First-principles data

Cs5H3F2 (space group C2/m), (001) biaxial strain, ε = -1.2% by PBEsol (remark: without LO-TO splitting) => highest-frequency Γ mode without LO–TO splitting 678 cm-1
LaPtI (space group P-3m1), (0001) biaxial strain, ε = +2.25% by HSE06+D3 => unit-cell edge length a 4.495 angstrom, c-axis lattice parameter 11.42 angstrom, calculated density 7.661 g/cm³, average distance from each atom to its closest neighbor 3.013 angstrom, d_min(Pt–first shell) 2.700 angstrom, maximum distance from Pt to its first-shell neighbors 3.006 angstrom
rutile VO2 (space group P42/mnm), at 5 GPa by HSE06 => largest local magnetic moment (spin contribution) 0.886 μ_B
alpha-SnSe (space group Pnma), uniaxially strained by +1.6% along [100] by r²SCAN+rVV10 => unit-cell edge length a 11.76 angstrom, unit-cell edge length b 4.131 angstrom, c-axis lattice parameter 4.535 angstrom, calculated density 5.959 g/cm³, average distance from each atom to its closest neighbor 2.753 angstrom, d_min(Se–first shell) 2.753 angstrom [measured: SnSe (Pnma): a = 11.515, b = 4.159, c = 4.451 Å (on the paper's own axes); unstrained SnSe (orthorhombic, Pnma): density 6.179 g/cm³ (300 K)]